First-principles data

compound  space group  theory  remark  calculated band gap E_g [eV]  experiment
LiCa3AlAs2S2  R3m  HSE  -  1.13  -
trigonal Y2ScN3  P-3m1  r²SCANh  -  1.01  -
rhombohedral ZnAlAsSe  R3m  HSE  -  2.48  -
tetragonal AgCuGaBS4  I-4  DD-RSH-CAM with spin-orbit coupling  -  3.25  -
Cs2Rb3Na2Ag8V5O20  C2  HSE  -  3.14  -
triclinic CuSiO3  P-1  r²SCAN+U+rVV10  -  2.21  CuSiO3 (dehydrated dioptase, R-3): band gap = 3.52 eV (powder, 300 K, UV-VIS reflectance)
tetragonal LiTlCd2Se4  I-42m  HSE  -  1.54  -
orthorhombic CaNd2Os3Si9  Cmmm  r²SCAN  4f levels left out  0.00  -
Cs15Ca16PdI16Br32  Cm  r²SCAN0  -  3.87  -
TlYSe2  R-3m  HSE06+D3  -  1.61  -
monoclinic ThHfO4  C2/c  HSE  -  6.44  -
Sr4Ni3O10  Cmce  HSE  -  2.14  -
ErOF  R-3m  HSE  4f levels left out  6.87  -
monoclinic KLi2AgP2O7  C2/c  r²SCAN+rVV10  -  3.75  -
orthorhombic CsAg2AsSe3S  Ama2  r²SCAN  -  0.83  -
orthorhombic LiSbS2  Pnma  HSE  -  2.40  -